rhombohedral Ni<sub>13</sub>O<sub>14</sub> (space group R-3) by r2SCAN+U => theoretical density 6.51 g/cc, density of states at the Fermi level 0.24 per eV per atom
LaAuO2 (space group Cmcm) by HSE06 => calculated smallest direct band-gap energy E<sub>g</sub>,dir 2.63 eV
orthorhombic PtBiSb (space group Pca2<sub>1</sub>) by r2SCAN+rVV10 => bulk modulus K 108 GPa
monoclinic BaMnO<sub>2</sub> (space group P2<sub>1</sub>/c), transition: Néel by r2SCAN+U fit to orders, mean field => mean-field Néel temperature T_N from energy mapping 640 K
sulvanite copper niobium selenide (space group P-43m) by r2SCAN+rVV10 => total magnetic moment per atom 0.00 μ_B/atom
monoclinic Lu<sub>2</sub>SbSe<sub>3</sub>I<sub>3</sub> (space group Cm) by rev-vdW-DF2 => theoretical density 5.96 g/cc
trigonal Y<sub>2</sub>MgNi<sub>3</sub>Sb<sub>3</sub> (space group P3m1) by r2SCAN => theoretical density 6.74 g/cc, E<sub>compound</sub> − E<sub>competing</sub> phases 34 meV/atom, cohesive energy per atom 4.28 eV/atom, density of states at the Fermi level 0.29 per eV per atom
trigonal FeBe<sub>3</sub> (space group P3m1) by r2SCAN => theoretical density 4.05 g/cc, E<sub>compound</sub> − E<sub>competing</sub> phases 33 meV/atom, cohesive energy per atom 4.16 eV/atom, density of states at the Fermi level 0.43 per eV per atom
BaBiAuO2 (space group Cmcm) by HSE06 => calculated band gap 2.12 eV
monoclinic LaLuF<sub>6</sub> (space group C2) by r2SCAN => cell volume per atom 12.3 Å^3/atom
orthorhombic Fe<sub>3</sub>NiZnB<sub>4</sub> (space group Imm2) by r2SCAN => theoretical density 7.13 g/cc, cohesive energy per atom 5.19 eV/atom, density of states at the Fermi level 0.355 per eV per atom
tetragonal CsLiP<sub>2</sub>O<sub>6</sub> (space group I-42m) by HSE06 => calculated smallest direct band-gap energy E<sub>g</sub>,dir 6.64 eV
hexagonal U<sub>2</sub>V (space group P6/mmm) by r2SCAN => total magnetic moment per atom 0.00 μ_B/atom
orthorhombic SrEuSn<sub>2</sub>O<sub>6</sub> (space group Cmmm) by r2SCAN+U, with Eu²⁺ and U = 5 eV => r2SCAN+U energy of the lowest unoccupied 4f state 12.4 eV, r2SCAN+U energy of the highest occupied 4f state 2.1 eV
rhombohedral KCu<sub>3</sub>Cd(CN)<sub>6</sub> (space group R3) by r2SCAN => E<sub>f</sub> 0.20 eV/atom
orthorhombic ScCoBe (space group Cmcm) by r2SCAN => theoretical density 4.78 g/cc, cohesive energy per atom 4.42 eV/atom, density of states at the Fermi level 0.58 per eV per atom
monoclinic PbHgF<sub>8</sub> (space group C2/m) by r2SCAN => cell volume per atom 14.8 Å^3/atom
hexagonal LaNi<sub>2</sub>Pt<sub>3</sub> (space group P6/mmm), double counting: fixed, kelvin: 600 by PBEsol+DMFT at 600 K with a fixed double counting, paramagnetic => gap in the paramagnetic DMFT spectral function 0.0 eV, DMFT mass enhancement 1.3, Sommerfeld coefficient γ per formula unit from DMFT 15.6 mJ/(mol K²), DMFT long-time local moment along one axis in the paramagnetic state, maximum over sites 0.2 Bohr magnetons, largest equal-time local moment ⟨m_z²⟩^(1/2) from dynamical mean-field theory (DMFT) 1.04 Bohr magnetons
cubic Pb<sub>2</sub>AlTaO<sub>6</sub> (space group Fm-3m) by r2SCAN => E<sub>f</sub> -2.43 eV/atom
tetragonal Ta<sub>4</sub>N<sub>5</sub> (space group I4/m) by r2SCAN => cell volume per atom 11.2 Å^3/atom
trigonal AlGeSbO<sub>6</sub> (space group P312) by r2SCAN => theoretical density 5.95 g/cc, cohesive energy per atom 5.03 eV/atom
monoclinic Ca<sub>3</sub>Mg<sub>5</sub>Si<sub>4</sub> (space group Pm) by r2SCAN => E<sub>f</sub> -0.41 eV/atom
cubic Cs<sub>2</sub>YInCl<sub>6</sub> (space group Fm-3m) by HSE06 => calculated band gap 4.14 eV
tetragonal YPt<sub>2</sub>Si<sub>2</sub> (space group P4/nmm) by PBE => total magnetic moment per atom 0.00 μ_B/atom
S3O4Cl4 (space group P1) by rev-vdW-DF2 => cell volume per atom 24.3 Å^3/atom
monoclinic TlCuFeS<sub>2</sub> (space group Cc) by r2SCAN => total magnetic moment per atom 0.00 μ_B/atom
tetragonal Bi<sub>2</sub>Th<sub>3</sub>O<sub>8</sub>I<sub>2</sub> (space group I4/mmm) by DD-r2SCANH with spin-orbit coupling => calculated band gap 2.33 eV
L12 Ni<sub>3</sub>In by r2SCAN => E<sub>f</sub> -0.04 eV/atom [lab value: Ni3In (P63/mmc): formation enthalpy -46.93 kJ/mol (298.15 K, experimental value quoted from Schmid)]
PbBiO2I (space group I4mm) by r2SCAN+rVV10 => shear elastic modulus 29 GPa, E-modulus 72 GPa
orthorhombic PdSn (space group Pnma) by r2SCAN => shear elastic modulus 40 GPa
FeB2O3F2 (space group P2/c) by r2SCAN+U => calculated smallest direct band-gap energy E<sub>g</sub>,dir 3.21 eV
hexagonal Lu<sub>3</sub>PtAg<sub>2</sub>Al<sub>3</sub> (space group P-62m) by r2SCAN => theoretical density 9.48 g/cc, E<sub>compound</sub> − E<sub>competing</sub> phases 24 meV/atom, cohesive energy per atom 4.59 eV/atom, density of states at the Fermi level 0.54 per eV per atom